Calculated properties

Crystal  Symmetry  System  Theory  Remark  Result  measured
CoY2Zn2  Immm, No. 71  at 15 GPa  LDA  -  DOS near EF (about ±0.2 eV) 0.565 states/eV per atom  -
C2H4Sb4  Cc, No. 9  -  rVV10  -  enthalpy of formation 0.2 eV atom⁻¹  -
Al4Co5Ru  P4/mmm, No. 123  at 5 GPa  r²SCAN  doubtful  R at 589 nm 53.26 %; optical constant n at 589 nm 3.318; 589 nm extinction coefficient 3.123; optical constant n at 193 nm 1.912; 193 nm extinction coefficient 2.012  -
Al8N7As  Fmm2  -  PBEsol+D3  doubtful: it includes the strain energy of another functional's geometry  enthalpy of formation -1.2 eV atom⁻¹  -
As2BaZr  P6_3/mmc, No. 194  -  r²SCAN  -  enthalpy of formation -1.3 eV atom⁻¹  -
ordered W0.5Mo0.5S1.5Te0.5  -  two-dimensional crystal  r²SCAN  -  orientationally averaged effective hole mass (harmonic average) 2.978 m_0  -
Co2GaV  P4/mmm, No. 123  P4/mmm order with 33% unlike pairs  PET-OMat-S (machine-learned potential)  -  volume per atom 12 Å³/atom  Co2GaV (Fm-3m): volume = 12.08 Å³/atom (diffraction)
Br6CdCrK  P312, No. 149  -  GGA-PBEsol  -  largest on-site spin moment 2.877 μB  -
ordered Hf0.5Zr0.5O2  P-4m2, No. 115  +1.2% biaxial strain in the (001) plane  rev-vdW-DF2  -  volume per atom 11 Å³/atom  -
C8H20Cl4Se2Sn  P2_1/c, No. 14  at 0.5 GPa  r2SCAN+D3(BJ)  -  electron band mass 1.77 m_0  -
Cd2Zn2Se3Te  P3m1  -  r²SCAN  -  volume per atom 27 Å³/atom  -
MoPtAgAl  F-43m  -  PBEsol+DMFT  -  largest long-lived d-shell local moment in the paramagnetic state 0.688 μB; highest instantaneous on-site magnetic moment of the d electrons 1.905 μB; m*/m_band 1.359  -
Ga2Hf3  P4/mbm, No. 127  -  r²SCAN  -  volume per atom 19 Å³/atom  -
C4H12I6O4Ta2  P-1  -  rVV10  without LO-TO splitting  highest Γ-point phonon frequency 3067 cm-1  -
Hf3W  Immm  on the lattice of Ta3W  r²SCAN  -  DOS near EF (about ±0.2 eV) 0.990 states/eV per atom; average Fermi velocity 4.241 10⁵ m/s; Hill-averaged shear modulus GH 75.02 GPa; E_VRH 201.0 GPa; polycrystalline Poisson's ratio ν (Hill average) 0.340; isotropic aggregate VP 4.250 km/s  -
Ag3HfF7  Cm  +2.4% uniaxial strain along [100]  GGA-PBEsol  doubtful  orientationally averaged effective hole mass (harmonic average) 7.012 m_0  -
ordered Sn0.625Ge0.375O  P4mm, No. 99  +1.2% biaxial strain in the (001) plane  rev-vdW-DF2  -  orientationally averaged effective hole mass (harmonic average) 2.372 m_0; E(ε) − E(0) 2.371 meV atom⁻¹; half-trace of the in-plane stress tensor (compression negative) 2.079 GPa  -
MoNbS8W2  P3m1, No. 156  +1.2% uniaxial strain along [1-100]  HSE06  -  calculated band-gap energy 0.0 eV  -
CaINSr  R-3m, No. 166  -  PET-OMat-S (machine-learned potential)  -  C44 22.12 GPa; polycrystalline Poisson's ratio ν (Hill average) 0.252; isotropic aggregate VP 4.282 km/s; transverse elastic wave velocity in the polycrystal 2.466 km/s; Debye temperature (elastic) 277.8 K  -
CSi4  Imm2, No. 44  -  LDA  -  calculated band-gap energy 0.0 eV  Si0.8C0.2 (alloy, amorphous): band gap = 2.0 eV (film, plasma-deposited from SiH4 and C2H4)
ordered ZrW0.5Mo0.5  P4mm, No. 99  -  BEEF-vdW  -  enthalpy of formation 0.0 eV atom⁻¹  -
UPdAs2  P4/nmm  -  PET-OMat-S (machine-learned potential)  -  enthalpy of formation -0.7 eV atom⁻¹  -
GeInTe3  R-3, No. 148  -1.5% biaxial strain in the (0001) plane  HSE06+D3  -  volume per atom 31 Å³/atom  -
SnTe3  P4/nmm  -  GGA-PBEsol  -  lattice parameter a 4.400 angstrom; cell length c 12.79 angstrom; ρ_calc 6.726 g/cc; average nearest-neighbour interatomic distance 3.077 angstrom  -
Al4Cu2Ni  Cmmm, No. 65  on the lattice of IrCu2Al4  AM05  -  DOS near EF (about ±0.2 eV) 0.204 states/eV per atom  -
Ru3ZnSi2  P4/mmm  at 9 GPa  r²SCAN  -  lattice parameter a 2.887 angstrom; cell length c 8.857 angstrom; ρ_calc 9.555 g/cc; average nearest-neighbour interatomic distance 2.474 angstrom; minimum first-shell coordination distance d_min of Zn 2.608 angstrom; distance from zinc to the furthest atom in its first coordination sphere 2.934 angstrom  -
n-butane (C4H10)  -  -3.6% biaxial strain in the (001) plane  HSE06+D3  -  calculated band-gap energy 8.5 eV  -
ordered InAs0.2Sb0.8  Cmmm, No. 65  -  GGA-PBEsol  -  enthalpy of formation 0.1 eV atom⁻¹  -
La2Ga2In2O  I4/mmm  -  HSEsol  -  volume per atom 24 Å³/atom  -
InMnNb  P6_3/mmc, No. 194  -  MACE-MPA-0 (machine-learned potential)  -  enthalpy of formation 0.1 eV atom⁻¹  -
O2Ta  R-3m, No. 166  -  LDA  doubtful: it includes the strain energy of another functional's geometry  enthalpy of formation -2.6 eV atom⁻¹  -
C4Cr2MoTa  Pmm2, No. 25  Pmm2 order with 22% unlike pairs  RPA@r2SCAN  -  energy difference ΔE with respect to the Pmm2 arrangement having 44% dissimilar-atom pairs -1.528 meV atom⁻¹  -